Simulation summary

With HSE06 hybrid DFT, we obtain for a neutral O vacancy (next to 1 Cd and 3 Zn) in CdZn5O6 (space group C222) (24-atom cell) a theoretical widest gap near the Fermi level of 2.160 eV and a theoretical gap between filled and empty levels of 2.160 eV.
Calculations on v_N⁰ (site 4 of 6) in barium tungsten nitride BaWN3 (space group P1) (30-atom simulation cell) with vdW-DF3-opt2 yield a theoretical widest gap near the Fermi level of 0.720 eV and a theoretical gap between filled and empty levels of 0.000 eV.
With HSE06 hybrid DFT, we obtain for Cs_Fr in francium palladium telluride Fr2Pd3Te4 (space group Fmmm) (1/8 substitution) a theoretical widest gap near the Fermi level of 1.351 eV and a theoretical gap between filled and empty levels of 1.351 eV.
Calculations on C_i⁰ in cesium rubidium platinum carbide CsRbPtC2 (space group P3m1) (30-atom simulation cell) with HSE06 hybrid DFT (remark: doubtful) yield a theoretical widest gap near the Fermi level of 0.828 eV and a theoretical gap between filled and empty levels of 0.828 eV.
With HSE06 hybrid DFT, we obtain for Ag3SSe3V (space group R3m) a theoretical widest gap near the Fermi level of 1.588 eV and a theoretical gap between filled and empty levels of 1.588 eV.
With GW (G0W0@HSE06), we obtain for CaGeO5Zr (space group P-1) a theoretical widest gap near the Fermi level of 6.634 eV and a theoretical gap between filled and empty levels of 6.634 eV.
Calculations on stannite-type Cu2HgSiTe4 with mBEEF yield a theoretical widest gap near the Fermi level of 0.286 eV and a theoretical gap between filled and empty levels of 0.286 eV.
With AM05, we obtain for Nb_Cu in chalcopyrite-type CuN2P (1/10 substitution) a theoretical widest gap near the Fermi level of 0.934 eV and a theoretical gap between filled and empty levels of 0.000 eV.
With GGA-PBEsol, we obtain for Zr substituting for La in LiLa2O3H (space group Immm) (10% Zr) a theoretical widest gap near the Fermi level of 1.628 eV and a theoretical gap between filled and empty levels of 0.000 eV.
With HISS, we obtain for Bi_Ge in GeO5Sr3 (space group P-43m) (1/4 substitution) (remark: doubtful) a theoretical widest gap near the Fermi level of 1.932 eV.
Calculations on Ge_i⁰ in Ge3Si4 (space group R-3m) (42-atom simulation cell) with PBEsol0+SOC yield a theoretical widest gap near the Fermi level of 0.838 eV and a theoretical gap between filled and empty levels of 0.838 eV.
With HSE06 hybrid DFT, we obtain for v_Cd⁰ (site 2 of 2) in magnesium beryllium cadmium telluride MgBeCd2Te4 (space group Cm) (48-atom simulation cell) a theoretical widest gap near the Fermi level of 2.059 eV.
With HISS, we obtain for As substituting for N in Ga3AlN3P (space group R3m) (1 in 12) (remark: doubtful) a theoretical widest gap near the Fermi level of 0.873 eV.
With r²SCAN+D3(BJ)-ATM, we obtain for AsHRb2Zn (space group P21/m) a theoretical widest gap near the Fermi level of 1.962 eV and a theoretical gap between filled and empty levels of 1.962 eV.
Calculations on Bi_Sb (6-fold site) in LaO12Sb5 (space group R-3m) (1/10 substitution) with GGA-PBEsol yield a theoretical widest gap near the Fermi level of 2.115 eV and a theoretical gap between filled and empty levels of 2.115 eV.
Calculations on delafossite CuO2Sc (space group R-3m) with HSE06 hybrid DFT yield a theoretical widest gap near the Fermi level of 3.640 eV and a theoretical gap between filled and empty levels of 3.640 eV. In the lab, it shows an optical gap of 3.88 eV (3-layer polytype, powder, UV-vis absorption spectra).
With HSE06 hybrid DFT, we obtain for Ni_Pt in N2O2Pt (space group R-3m) (1/7 substitution) (remark: doubtful) a theoretical widest gap near the Fermi level of 2.046 eV.
With GGA-PBEsol, we obtain for the scandium indium gallium nitride ScIn3Ga2N6 (space group P3m1) a theoretical widest gap near the Fermi level of 0.688 eV and a theoretical gap between filled and empty levels of 0.688 eV.
Calculations on O2Si (space group P212121) with DD-PBE0 yield a theoretical widest gap near the Fermi level of 10.41 eV and a theoretical gap between filled and empty levels of 10.41 eV. When O2Si (phase not stated) is measured, the band gap is 9.0 eV (300 K).
Calculations on Co_Cu in chalcopyrite CuInTe2 (1/8 substitution) with DD-RSH-CAM yield a theoretical widest gap near the Fermi level of 0.831 eV and a largest spin moment on one atom of 2.727 μB. Measurements on undoped CuInTe2 (I-42d) find a band gap of 1.06 eV.
Calculations on a neutral H vacancy (1-fold site) in Sr2PtH4 (space group I4/mmm) (35-atom cell) with GGA-PBEsol yield a theoretical widest gap near the Fermi level of 0.486 eV and a theoretical gap between filled and empty levels of 0.486 eV.
Calculations on v_S⁰ in Li2PbS2Se2Sn (space group C2) (32-atom simulation cell) with HSE06 hybrid DFT yield a theoretical widest gap near the Fermi level of 2.306 eV and a theoretical gap between filled and empty levels of 2.306 eV.
Calculations on the lead palladium fluoride PbPdF4 (space group I4/mcm) with DFT-LDA (remark: doubtful) yield a theoretical widest gap near the Fermi level of 1.072 eV.
With HSE06 hybrid DFT, we obtain for As substituting for O (site 6 of 8) in LaTiNO2 (space group P1) (6.25% As) (remark: doubtful) a theoretical widest gap near the Fermi level of 1.108 eV.